MgO in P4_2/mnm (-0.5% uniaxial strain parallel to [110]) was studied in HSE, where its calculated lowest direct bandgap equals 5.039 eV. As measured, unstrained MgO (Fm-3m) has a band gap of 7.8 eV (direct).
Within HSE06+D3, C5N4 in R3c (pressure: 2 GPa) is found to have an a-axis lattice constant of 8.489 Å, a c-axis lattice parameter of 11.14 Å, a density of 1.663 g/cm3, an average distance from each atom to its closest neighbor of 1.183 Å, a smallest first-neighbour distance of carbon of 1.145 Å and a maximum first-shell bond length around carbon of 1.475 Å. Experiment gives C5N4 (R3c) at ambient pressure a = 9.062, c = 11.625 Å.
O8PSr3V in R3m (pressure: 5 GPa) was studied in PBE0 (remark: without LO-TO splitting), where its maximum zone-center phonon frequency (no LO-TO splitting) equals 1072 cm-1.
CdHfScZn in P4mm was studied in HSE (remark: doubtful: it includes the strain energy of another functional's geometry), where its formation enthalpy equals -0.20 eV per atom.
Se2TeZn3 in I-4m2 was studied in Stillinger-Weber (force field), where its elastic stiffness constant C44 equals 33.68 GPa, its ν_VRH equals 0.316, its isotropic aggregate VP equals 4.629 km/s, its polycrystalline transverse sound velocity equals 2.401 km/s and its Debye temperature from elastic constants equals 274.6 K.
BaBi2CaZn in Cmc2_1 was studied in WC, where its calculated band gap equals 0.00 eV.
CdHgSe4Zn2 in P-42m (applied [110]–[001] shear of +3%) was studied in HSE, where its calculated lowest direct bandgap equals 1.265 eV, its elastic strain energy equals 2.207 meV/atom and its stress in shear equals 0.906 GPa.
Within DFT-LDA, BaP2Rh2 in I4/mmm (remark: doubtful: it includes the strain energy of another functional's geometry) is found to have a formation enthalpy of -1.00 eV per atom.
Br6IrLiRb2 in P-3m1 (under biaxial strain of +1.2% in the (11-20) plane) was studied in r²SCAN, where its static relative permittivity equals 7.6.
InLaSe2 in R-3m was studied in GGA-PBEsol, where its elastic stiffness constant C13 equals 29.12 GPa, its elastic stiffness constant C33 equals 61.37 GPa, its elastic stiffness constant C44 equals 24.97 GPa, its ν_VRH equals 0.281, its isotropic aggregate VP equals 3.386 km/s and its polycrystalline transverse sound velocity equals 1.868 km/s.
Within HSE, Pd3Zn in Pm-3m (+1.5% (001) biaxial strain, out-of-plane dimension fixed) is found to have a softest optical mode frequency at q = 0 (negative if unstable) of 119.0 cm-1.
Within PET-OMAD-S (machine-learned potential), IrPt5 in P2/m is found to have a volume per atom of 14.8 A^3/atom.